DFT results

SF6 (Im-3m), at 6 GPa by LDA -> theoretical minimum vertical band gap 6.658 eV
HgMg2Zn2SeTe4 (Cm), (010) biaxial strain, ε = -1% by PBEsol -> theoretical minimum vertical band gap 0.316 eV
C3H6CrN2O6 (P2_1/m), (001) biaxial strain, ε = -2.25% by PBEsol0 -> theoretical minimum vertical band gap 3.604 eV
15R-ZnS (R3m) by PBEsol -> theoretical minimum vertical band gap 2.148 eV [lab value: ZnS (sphalerite, F-43m): band gap = 3.54 eV (298 K)]
C14H12O8S4 (P-1), -1% uniaxial deformation along [001] by DD-r²SCANH -> theoretical minimum vertical band gap 2.789 eV
Al2SiSe (I-42d), at 4 gigapascals by HSE06 -> theoretical minimum vertical band gap 1.899 eV
Cu2TiSe2Te (Imm2), (001) biaxial strain, ε = -1.5% by LDA -> theoretical minimum vertical band gap 0.487 eV
ScInAl2O6 (P-3m1) by HSE06 -> theoretical minimum vertical band gap 4.801 eV
rocksalt TlCl (Fm-3m), (110) biaxial strain, ε = +2% by GW (G₀W₀@r²SCAN) -> theoretical minimum vertical band gap 3.818 eV [lab value: unstrained TlCl (Pm-3m): smallest direct gap = 3.42 eV]
cubic KTaO3 by DD-r²SCANH -> theoretical minimum vertical band gap 4.672 eV [lab value: smallest direct gap = 4.15 eV (295 K, spectroscopic ellipsometry)]
In2SnTe (I-42d) by revM06 -> theoretical minimum vertical band gap 1.506 eV
Sc6WO12 (R-3) by HSE06 -> theoretical minimum vertical band gap 4.345 eV
TlZnSbBr6 (P312) by HSE06 -> theoretical minimum vertical band gap 3.421 eV, orientationally averaged effective hole mass (harmonic average) 2.147 m_e
BaSc2Te4O12 (P-1) by sX-LDA -> theoretical minimum vertical band gap 4.607 eV, median optical excitation energy 8.514 eV
wolframite InNbO4 by HSE06 -> theoretical minimum vertical band gap 4.941 eV
Pb2HgSTeSe (Cm) by HSE06 -> theoretical minimum vertical band gap 1.096 eV
brookite TiO2 by GFN1-xTB (tight binding) -> theoretical minimum vertical band gap 2.121 eV [lab value: band gap = 3.2 eV (brookite, direct)]
C4H21NO6 (P2_1/m) by rVV10 (remark: doubtful: the cell isn't fully relaxed) -> theoretical minimum vertical band gap 4.287 eV
SnPt2Se6 (C2/m) by LDA -> theoretical minimum vertical band gap 0.961 eV
LaFCl2 (R3m) by B3LYP -> theoretical minimum vertical band gap 6.481 eV
InSb3S2Te4 (Pm), (001) biaxial strain, ε = +2% by r²SCAN+D3(BJ) -> theoretical minimum vertical band gap 0.802 eV
C2Cl4N3P (Cmcm), (001) plane strained biaxially by +1%, remaining dimensions unchanged by r²SCAN+D3(BJ) -> theoretical minimum vertical band gap 4.021 eV
monoclinic Bi2O3, ε = +2% along [100], all other strain components zero by evGW0@r²SCAN -> theoretical minimum vertical band gap 3.634 eV [lab value: unstrained Bi2O3 (β, tetragonal, P-421c): band gap = 2.58 eV]
K4NiPdS4 (C2/m), (001) biaxial strain, ε = -2.4% by DD-r²SCANH -> theoretical minimum vertical band gap 3.087 eV